DFT results

MoAl4 (space group I4/m), (100) surface, 16.4 Å film / HISS / calculated VBM–CBM gap 0.0 eV
MgPd2Ag (space group P4/mmm), Li_Pd defect, 1 out of 16 / LDA (remark: doubtful: it includes the strain energy of another functional's geometry) / substitution energy -0.2 eV
CoCrP2 (space group P2_1/m), Fe_Co defect, 25% Fe-doped / MS-PBEl / density of states within about 0.4 eV of the Fermi energy 0.675 states/eV per atom
ScCuGa2 (space group P4/mmm), W_Sc defect, 1 out of 8 / r²SCAN+SOC / density of states within about 0.4 eV of the Fermi energy 0.418 states/eV per atom
PdGeSe4 (space group P-1) / HSE06+D3(BJ) / density of states within about 0.4 eV of the Fermi energy 0.157 states/eV per atom
Sc2Au3In (space group P-3m1), neutral Au_In defect, 36-atom host supercell, chemical potentials taken from the elemental phases / PBEsol / formation energy 0.2 eV
Mg2PN3 (space group Cmc2_1), As_P defect, 8.33% As-doped / DD-r²SCANH / calculated max. energy gap near E_F 6.067 eV / calculated energy gap between occupied and unoccupied states 6.067 eV [experimental value: undoped Mg2PN3 (Cmc21): band gap = 5.3 eV (powder, N K-edge X-ray emission and absorption spectroscopy)]
YRhZn (space group P31m), neutral Y_Zn defect, 27-atom host supercell, chemical potentials taken from the elemental phases / HSE06 (remark: doubtful: it includes the strain energy of another functional's geometry) / formation energy 0.5 eV